[HSE] Cs2LiVO4 (F-43m): calculated band gap = 5.45 eV [lab value: Cs2LiVO4 (Cmc21): optical gap = 3.7 eV (at an unstated temperature, by diffuse reflectance, on a polycrystalline sample)]
[HSE] Sr3Be3W2O12 (Ia-3d): calculated band gap = 4.54 eV
[HSE] LiSrYF6 (P3): calculated band gap = 10.02 eV
[HSE] Si3As4Te3 (R3m): calculated band gap = 1.36 eV
[r²SCAN] Cs3Ho2F9 (R3m) (remark: 4f levels left out): calculated band gap = 7.57 eV
[r²SCAN] IrVO4 (Pc): calculated band gap = 0.00 eV
[GGA-PBE] NaTaH6 (P-6m2): calculated band gap = 2.77 eV
[HSE] SbSe2Br7 (P21/m): calculated band gap = 1.11 eV